La2Sc4Sb2S (space group Cm, #8)
functional: MACE-MPA-0 (machine-learned potential)
shear modulus (Hill average): 21.54 GPa
Young's modulus (Hill average): 56.25 GPa
Poisson's ratio (Hill average): 0.306
longitudinal speed of sound in a polycrystal: 3.875 km/s
transverse speed of sound in a polycrystal: 2.050 km/s
elastic Debye temperature: 229.1 K

V2CrMn (space group P4/mmm, #123)
functional: PET-OMat-S (machine-learned potential)
shear modulus (Hill average): 86.68 GPa
Young's modulus (Hill average): 229.9 GPa
elastic constant C11: 328.9 GPa
elastic constant C12: 202.0 GPa
elastic constant C13: 131.4 GPa
elastic constant C33: 400.4 GPa

BaZnBiH (space group P3m1, #156)
functional: r²SCAN
shear modulus (Hill average): 28.86 GPa
Young's modulus (Hill average): 70.00 GPa
elastic constant C11: 95.08 GPa
elastic constant C12: 23.88 GPa
elastic constant C13: 20.69 GPa

Ba2TiNbO6 (space group P4/mmm, #123)
functional: MACE-MPA-0 (machine-learned potential)
shear modulus (Hill average): 87.55 GPa
Young's modulus (Hill average): 221.7 GPa
elastic constant C11: 285.7 GPa
elastic constant C12: 96.83 GPa
elastic constant C13: 98.67 GPa
elastic constant C33: 262.9 GPa

Nb3Mo3Ni2 (space group P4mm, #99)
functional: MACE-MPA-0 (machine-learned potential)
shear modulus (Hill average): 47.12 GPa
Young's modulus (Hill average): 130.8 GPa
elastic constant C11: 275.9 GPa
elastic constant C12: 110.1 GPa
elastic constant C13: 175.3 GPa
elastic constant C33: 293.0 GPa

Cd4Zn2S3Te3 (space group P3m1)
functional: SOGGA
shear modulus (Hill average): 17.64 GPa
Young's modulus (Hill average): 47.77 GPa
elastic constant C11: 83.77 GPa
elastic constant C12: 41.67 GPa
elastic constant C13: 37.10 GPa
elastic constant C33: 91.30 GPa

MgHgMn2Te4 (space group R3m)
functional: r²SCAN
remark: not the ground state
shear modulus (Hill average): 13.11 GPa
Young's modulus (Hill average): 35.50 GPa
elastic constant C11: 62.54 GPa
elastic constant C12: 32.62 GPa
elastic constant C13: 27.75 GPa
elastic constant C33: 62.84 GPa

GeTi4C4Sn (space group I-4, #82)
functional: MACE-MPA-0 (machine-learned potential)
shear modulus (Hill average): 11.20 GPa
Young's modulus (Hill average): 32.48 GPa
elastic constant C11: 130.7 GPa
elastic constant C12: 90.37 GPa
elastic constant C13: 100.7 GPa
elastic constant C33: 131.2 GPa

Sr3Mg3SeTeS4 (space group C2)
functional: PET-MAD-S 1.6 (machine-learned potential)
shear modulus (Hill average): 30.46 GPa
Young's modulus (Hill average): 76.72 GPa
Poisson's ratio (Hill average): 0.259
longitudinal speed of sound in a polycrystal: 4.965 km/s
transverse speed of sound in a polycrystal: 2.831 km/s
elastic Debye temperature: 322.9 K

Cd4HgSTe4 (space group R3m, #160)
functional: GGA-PBEsol
shear modulus (Hill average): 14.06 GPa
Young's modulus (Hill average): 38.09 GPa
elastic constant C11: 65.88 GPa
elastic constant C12: 33.89 GPa
elastic constant C13: 30.14 GPa
elastic constant C33: 71.73 GPa

CsCl-type AgLa (space group Pm-3m)
functional: PET-MAD-S 1.6 (machine-learned potential)
shear modulus (Hill average): 8.32 GPa
Young's modulus (Hill average): 23.67 GPa
elastic constant C11: 55.03 GPa
elastic constant C12: 49.35 GPa
elastic constant C44: 16.44 GPa
Poisson's ratio (Hill average): 0.423
measured: C11 60.3 GPa (270 K, elastic constant measurement), C12 43.2 GPa (270 K, elastic constant measurement), C44 20.9 GPa (270 K, elastic constant measurement)

Sc4Ag2LiAl (space group R-3m, #166)
functional: PET-OMat-S (machine-learned potential)
shear modulus (Hill average): 27.68 GPa
Young's modulus (Hill average): 72.68 GPa
elastic constant C11: 116.9 GPa
elastic constant C12: 46.90 GPa
elastic constant C13: 33.32 GPa
elastic constant C33: 122.7 GPa